Computed values

crystal  space group  method  remark  result  experiment
CoBr2  P-3m1  revPBE+D3  D3 may have made this false  site-resolved spin magnetic moment of Co 2.46 Bohr magnetons  ordered moment 2.8 μB (hexagonal, for Co, neutron diffraction)
Heusler Co2VGa  -  r2SCAN+D3  -  site-resolved spin magnetic moment of Co 1.10 Bohr magnetons; site-resolved spin magnetic moment of V 0.02 Bohr magnetons  -
B2 cobalt aluminide  No. 221  r²SCAN  -  site-resolved spin magnetic moment of Co 0.59 Bohr magnetons  -
LuCo3B2  No. 191  rVV10  -  site-resolved spin magnetic moment of Co 0.00 Bohr magnetons  -
LaCoGe3  No. 107  RPBE  -  site-resolved spin magnetic moment of Co 0.00 Bohr magnetons  -
rubidium cobalt fluoride  No. 221  r2SCAN+rVV10  -  site-resolved spin magnetic moment of Co 2.59 Bohr magnetons  RbCoF3 (phase not stated): ordered moment 3 μB (for Co, 4.2 K)
Na7Co2O6  No. 15  vdW-DF-cx  -  site-resolved spin magnetic moment of Co 2.35 Bohr magnetons; site-resolved spin magnetic moment of O 0.27 Bohr magnetons  -
full-Heusler Co2FeSi  -  HSE06+D3  -  site-resolved spin magnetic moment of Co 1.58 Bohr magnetons; site-resolved spin magnetic moment of Fe 3.28 Bohr magnetons  ordered moment 1.2 μB (L2_1 full Heusler, for Co, 300 K, XMCD at L2), ordered moment 2.6 μB (L2_1 full Heusler, for Fe, 300 K, XMCD at L2)
Ba2CoWO6  Fm-3m  r2SCAN+D4  -  site-resolved spin magnetic moment of Co 2.60 Bohr magnetons  ordered moment 2 μB (cubic double perovskite, rock-salt ordered, powder, for Co, 2 K, neutron diffraction)
Co2Al5  P63/mmc  r2SCAN+rVV10  -  site-resolved spin magnetic moment of Co 0.00 Bohr magnetons  -
Co2TiSi  No. 225  rVV10  -  site-resolved spin magnetic moment of Co 1.02 Bohr magnetons; site-resolved spin magnetic moment of Ti 0.01 Bohr magnetons  -
rock-salt CoO  Fm-3m  r2SCAN+U  -  site-resolved spin magnetic moment of Co 2.59 Bohr magnetons  ordered moment 3.8 μB (rock salt, for Co)